DFT results

[HSE06] tetragonal Cu2BeSiSe4 (#121), arsenic-for-selenium substitution, 5% As doping: theoretical widest band gap in the vicinity of the Fermi level = 0.826 eV, theoretical gap between the highest occupied and lowest unoccupied levels = 0.645 eV, net spin magnetic moment per cell = 1 μ_B, maximum local spin moment = 0.217 μ_B
[HISS] monoclinic Fe5O8 (#12): net magnetic moment μ = 1.38 Bohr magnetons per atom
[r²SCAN+SOC] Pt5Au4 (I4/mmm), (100) surface, 8.5 Å film: specific surface energy = 1.76 J m-2
[HSE06] Ba2Sc2CuAgSe6 (Pm): E_f = -1.68 eV/atom
[r2SCAN] tetragonal Pd3IrSc4 (#123), neutral palladium-on-scandium antisite (next to 8 Pd and 6 Sc), 32-atom supercell: mean outward displacement of first-shell atoms from the defect site = 0.000 Å, maximum host-atom displacement = 0.260 Å
[MACE-MPA-0+D3(BJ) (machine-learned potential)] rhombohedral BiRh4P3S4 (#146): VRH shear modulus G = 78.17 GPa, polycrystalline Young's modulus (Hill) = 202.7 GPa, highest Γ-point phonon frequency of the simulation cell = 373.5 cm⁻¹, alloy formation enthalpy from the P213 parent compounds RhBiS and RhPS = 67.52 meV per atom, ν_VRH = 0.296, polycrystalline longitudinal sound velocity = 6.148 km s⁻¹
[r²SCAN+SOC] tetragonal Ga3ZnPt4La2 (#115), neutral platinum-on-lanthanum antisite, 30-atom supercell: mean density of states in a window of roughly ±0.4 eV centred on EF = 0.535 states/eV per atom
[vdW-DF3-opt1] HfNb2Te6 (C2/m) (remark: doubtful: it includes the strain energy of another functional's geometry): E_f = -0.54 eV/atom
[MACE-MPA-0 (machine-learned potential)] ThP2S6 (P42/m), neutral O interstitial, 36-atom cell, from the pure elements (remark: doubtful): E_f = -2.50 eV
[PBEsol+SOC] tetragonal Al4CoRh2 (#123): mean density of states in a window of roughly ±0.4 eV centred on EF = 0.468 states/eV per atom
[r2SCAN] tetragonal Cr8W(110) slab (#139), slab thickness = 6.1 Å: theoretical band-gap energy = 0.00 eV
[r²SCAN+rVV10] MgTi2Mo (P4/mmm), (110) surface, 9.1 Å film (remark: doubtful: it includes the strain energy of another functional's geometry): specific surface energy = 2.08 J m-2
[r²SCAN+rVV10+SOC] tetragonal Pt8Sb (#139), neutral platinum vacancy defect (next to 10 Pt and 2 Sb), 27-atom supercell: mean density of states in a window of roughly ±0.4 eV centred on EF = 0.856 states/eV per atom
[HSE06] tetragonal ordered PbSe0.75Te0.25 (#139), neutral lead-on-selenium antisite (site 2 of 2), 40-atom cell, μi = μi(pure element) (remark: doubtful: it includes the strain energy of another functional's geometry): E_f = 2.76 eV
[HSEsol] trigonal PdLi2Br6 (#162), freestanding sheet, 4-layer-thick film: theoretical band-gap energy = 2.16 eV
[r2SCAN] TaRh (Pmma), (001) surface, 9.6 Å film: mean density of states in a window of roughly ±0.4 eV centred on EF = 0.883 states/eV per atom
[OFR2] cubic AuTi3C (#221), neutral carbon vacancy defect, 40-atom cell, μi = μi(pure element) (remark: doubtful: it includes the strain energy of another functional's geometry): E_f = 2.81 eV
[r²SCAN+rVV10] trigonal ZnSnSSe (#156), freestanding sheet, 3-layer-thick film (remark: doubtful: the cells may differ in a second way, such as a distortion that only some of them made, so their differences needn't come from the stated change): average electron effective mass = 0.49 mₑ
[HSE06] trigonal Fe4MoTa(10-10) slab (#164), slab thickness = 4.0 Å: mean density of states in a window of roughly ±0.2 eV centred on EF = 0.402 states/eV per atom, spin polarisation in the vicinity of the Fermi level = -13.95 %, maximum local spin moment = 3.245 μ_B
[PBEsol+DMFT] Fe3Pt (Pm-3n): largest persistent d-electron local moment in the paramagnet = 2.427 μ_B, maximum instantaneous local moment of a d shell = 2.709 μ_B
[PET-OMat-S (machine-learned potential)] YbAu2 (I4/mmm), (110) surface, 12.9 Å film: specific surface energy = 0.84 J m-2
[PET-OMat-S (machine-learned potential)] orthorhombic Pd3Nb (#59): atomic volume = 15.6 Å³ per atom [experiment: Pd3Nb (I4/mmm): volume = 14.90 Å³/atom (diffraction)]
[HSE06] tetragonal Al3Cu2Pt3 (#99), neutral copper vacancy defect (next to 4 Al and 8 Pt), 32-atom supercell: mean density of states in a window of roughly ±0.4 eV centred on EF = 0.289 states/eV per atom
[TASK] Sc2Mo2C3 (C2/m), (001) surface, 5.2 Å film: mean density of states in a window of roughly ±0.2 eV centred on EF = 0.615 states/eV per atom